DFT results

We ran r2SCAN meta-GGA on Mo5Cu (space group C2/m) and found that its volume per atom is 15.2 Å³ per atom.
When Mn8FeCoZn2 (space group I4/mmm) is calculated with DFT (PBEsol) (remark: not the ground state; doubtful), the elastic stiffness constant C<sub>13</sub> is 128.9 GPa, the elastic stiffness constant C<sub>33</sub> is 264.0 GPa, the elastic stiffness constant C<sub>44</sub> is 161.0 GPa, the largest local spin magnetic moment μ<sub>spin</sub> is 1.759 Bohr magnetons, the VRH Poisson's ratio is 0.234 and the longitudinal sound velocity v<sub>l</sub> (polycrystalline) is 6.115 km s⁻¹.
We ran DFT (PBEsol) on MoPtGa (space group Cmmm, #65) (uniaxial strain ∥ [100]: +1%) and found that its electronic density of states near the Fermi level (within about 0.2 eV) is 0.626 states/eV per atom, its strain energy per atom is 0.509 meV/atom and its uniaxial normal stress (compression negative) is 0.724 GPa.
When Ni<sub>4</sub>CuIn (space group F-43m, #216) is calculated with MS-PBEl, the electronic density of states near the Fermi level (within about 0.2 eV) is 0.884 states/eV per atom.
We ran r2SCAN meta-GGA on Na<sub>2</sub>Li<sub>2</sub>TiS<sub>2</sub>O<sub>2</sub> (space group C2/m, #12) (at 8 GPa) and found that its maximum first-shell O–neighbour separation r<sub>max</sub> is 2.057 Å and its ΔV/V is -10.28 %.
When TaPt<sub>6</sub>Pb (space group Amm2, #38) ((100) in-plane biaxial strain of +1%) is calculated with r2SCAN meta-GGA, the maximum first-shell Pt–neighbour separation r<sub>max</sub> is 3.168 Å and the strain perpendicular to the (100) plane is -1.166 %.
We ran DFT (PBEsol) on Co<sub>3</sub>RuAg<sub>6</sub>Cu<sub>6</sub> (space group Pm, #6) (uniaxial strain ∥ [100]: -0.5%) and found that its magnetization M is 0.33 μ_B/atom.
We ran WC on Au2ZnSiS3Se (space group Cm) and found that its hole effective mass m<sub>h</sub>* harmonically averaged over directions is 0.488 m_0.
We ran HSE06 hybrid DFT on CaZrPb<sub>2</sub>O<sub>6</sub> (space group F-43m, #216) and found that its ΔE<sub>f</sub> is -2.03 eV atom⁻¹.
We ran CHGNet 0.3.0 (machine-learned potential) on Sr<sub>3</sub>MoO<sub>6</sub> (space group P2<sub>1</sub>/c, #14) (+2% biaxial (100) strain at constant perpendicular cell length) and found that its strain energy per atom is 8.173 meV/atom and its average in-plane stress (tensile positive) is 4.151 GPa.
When CoNi<sub>2</sub>Zn (space group P4mm, #99) is calculated with MACE-MPA-0 (machine-learned potential), the volume per atom is 11.6 Å³ per atom.
When Zr<sub>4</sub>Au<sub>4</sub>AlGa<sub>3</sub> (space group P-43m, #215) is calculated with PET-OMat-S (machine-learned potential), the volume per atom is 20.9 Å³ per atom.
When ZnHg4S4Se (space group P1) is calculated with PET-OMat-S (machine-learned potential) (remark: without LO-TO splitting), the ω<sub>max</sub>(Γ) is 274 cm^-1.
When Cu<sub>2</sub>HgGeS<sub>3</sub>Se (space group Cm, #8) is calculated with DFT (PBEsol) (remark: doubtful: the gap is so narrow that the bands may be crossed or inverted), the calculated band gap E<sub>g</sub> is 0.05 eV.
When gamma-dinickel orthosilicate is calculated with PET-OMat-S (machine-learned potential), the volume per atom is 9.6 Å³ per atom. Experimentally, it has a volume of 9.30 Å³/atom (293 K, diffraction).
When Cu<sub>6</sub>AuSn (space group P-6m2, #187) is calculated with DFT (PBEsol), the ΔE<sub>f</sub> is -0.03 eV atom⁻¹.
When orthorhombic lead dichloride (strained +2.25% in shear between [010] and [100]) is calculated with evGW@r²SCAN, the calculated minimum direct band gap is 5.918 eV. In experiments on unstrained PbCl2 (orthorhombic, Pnma), the band gap is 4.88 eV (298 K).
When nickel titanium oxide (NiTiO<sub>3</sub>) (space group R32, #155) (R32 ordering, 12% unlike pairs) is calculated with r2SCAN meta-GGA, the volume per atom is 10.2 Å³ per atom. In the lab, NiTiO3 (R-3) shows a volume of 10.11 Å³/atom (diffraction).
When RbCdInI<sub>4</sub>Br<sub>2</sub> (space group C2, #5) ((001) in-plane biaxial strain of -1.5%) is calculated with vdW-DF2, the volume per atom is 44.3 Å³ per atom.
When Mo<sub>2</sub>GeSe<sub>6</sub> (space group C2/m, #12) is calculated with r²SCAN+rVV10, the electronic density of states near the Fermi level (within about 0.2 eV) is 0.247 states/eV per atom.
When Ba<sub>4</sub>Hf<sub>3</sub>O<sub>10</sub> (space group I4/mmm, #139) is calculated with HSE06 hybrid DFT, the calculated minimum direct band gap is 5.320 eV.
When Ca2Ta2O7 (space group Fd-3m) (+2% biaxial strain in the (001) plane) is calculated with DFT (PBEsol), the electron band mass is 0.71 m_0.
When Pd<sub>2</sub>AgSn (space group P4/mmm, #123) (using the Pd<sub>2</sub>CuSn cell parameters) is calculated with r2SCAN meta-GGA, the bulk modulus is 222 GPa.
We ran HSE06 hybrid DFT on VInO3 (space group P63/mmc) and found that its largest local spin magnetic moment μ<sub>spin</sub> is 1.921 Bohr magnetons.